We ran PET-OMAD-S (machine-learned potential) on hexagonal AlB₂N₃ [P6₃mc] and found that its atomic volume is 7 Å³/atom.
We ran GGA-PBEsol on monoclinic Ru₄As₆BiP [Cm] and found that its atomic volume is 17 Å³/atom.
We ran PET-MAD-S 1.6 (machine-learned potential) on orthorhombic Sr₂PtAl [Amm2] and found that its atomic volume is 29 Å³/atom.
We ran HISS on tetragonal Cs₂PdCuCl₆ [I4/mmm] and found that its atomic volume is 26 Å³/atom.
When hexagonal NaAlO₂ [P6₃/mmc] is calculated with GGA-PBEsol, the atomic volume is 11 Å³/atom.
We ran MACE-MPA-0 (machine-learned potential) on KAlSeTe [I212121] (+1.2% uniaxial strain along [010]) and found that its atomic volume is 33 Å³/atom.
We ran GGA-PBEsol on tetragonal Cs₃TlCl₄ [I4/mmm] and found that its atomic volume is 39 Å³/atom.
Measurements on unstrained MgO (Fm-3m) find a volume of 9.28 Å³/atom (77 K, diffraction). When cubic MgO [Fm3̄m] (+2.4% equibiaxial strain in (110)) is calculated with GGA-PBEsol, the atomic volume is 10 Å³/atom.
When trigonal TaV₃In₂C₂ [P3m1] is calculated with PET-MAD-S 1.6 (machine-learned potential), the atomic volume is 14 Å³/atom.
When tetragonal MgHgTe₂ [P4̄m2] is calculated with BLYP, the atomic volume is 38 Å³/atom.
We ran WC on cubic Ba₂ZrSnO₆ [Fm3̄m] and found that its atomic volume is 14 Å³/atom.
We ran CHGNet 0.3.0 (machine-learned potential) on Ca2FeAgO6 [R-3] and found that its atomic volume is 12 Å³/atom.
When orthorhombic MgHg₂S₃ [Imm2] is calculated with r²SCAN, the atomic volume is 25 Å³/atom.
When monoclinic CdHg₂ZnS₄ [Cm] (-0.5% uniaxial strain parallel to [100]) is calculated with HSE, the atomic volume is 24 Å³/atom.
When unstrained Ni2In3 (P-3m1) is measured, the volume is 17.65 Å³/atom (diffraction). When Ni2In3 [P-3m1] (+2% biaxial strain in the (11-20) plane) is calculated with r2SCAN+rVV10, the atomic volume is 18 Å³/atom.
We ran r2SCAN+SOC on tetragonal Ba₃PtO₄ [I4/mmm] (+0.5% equibiaxial strain in (001)) and found that its atomic volume is 18 Å³/atom.
When BaYAgS2Se [Cmcm] is calculated with PET-OMAD-S (machine-learned potential), the atomic volume is 25 Å³/atom.
We ran GGA-PBEsol on trigonal Mn₂NiPt₉ [P3̄m1] and found that its atomic volume is 14 Å³/atom.
We ran GAM on rhombohedral Pb₇Si₃C₄ [R3m] and found that its atomic volume is 24 Å³/atom.
When tetragonal K₂LiScI₂Br₄ [I4/m] (-1.5% equibiaxial strain in (110)) is calculated with r²SCAN, the atomic volume is 32 Å³/atom.
We ran SevenNet-0 (machine-learned potential) on triclinic SrCaF₂Br₂ [P1̄] and found that its atomic volume is 27 Å³/atom.
We ran HSE on MgCdTe2 [R3m] and found that its atomic volume is 34 Å³/atom.
When rhombohedral Ba₂CuAl [R3m] is calculated with GGA-PBEsol, the atomic volume is 37 Å³/atom.
When MgZnO2 [P4/nmm] (at 4.5 GPa) is calculated with rigid-ion Morse (force field), the atomic volume is 9 Å³/atom.
We ran N12 on La2Zn2AlGa [Cm] and found that its atomic volume is 22 Å³/atom.
We ran HSE on monoclinic In₂GaAlAs₄ [Cm] and found that its atomic volume is 26 Å³/atom.
When MgCdSSe [P3m1] is calculated with DFT-LDA, the atomic volume is 24 Å³/atom.
We ran PET-OMAD-S (machine-learned potential) on orthorhombic NbTa₂W₃ [Cmm2] and found that its atomic volume is 17 Å³/atom.
We ran SevenNet-0 (machine-learned potential) on monoclinic LuVS₄ [C2/c] and found that its atomic volume is 19 Å³/atom.
We ran EAM (force field) on hexagonal Ti₄Ni₃ [P6/mmm] and found that its atomic volume is 15 Å³/atom.
We ran SevenNet-0 (machine-learned potential) on trigonal PbCdSnS₃ [P3m1] (+1.5% equibiaxial strain in (0001)) and found that its atomic volume is 25 Å³/atom.
In the lab, unstrained Cu2HgGeS4 (I-42m) shows a volume of 19.84 Å³/atom (diffraction). We ran GAM on stannite Cu₂HgGeS₄ (-1% equibiaxial strain in (110)) and found that its atomic volume is 21 Å³/atom.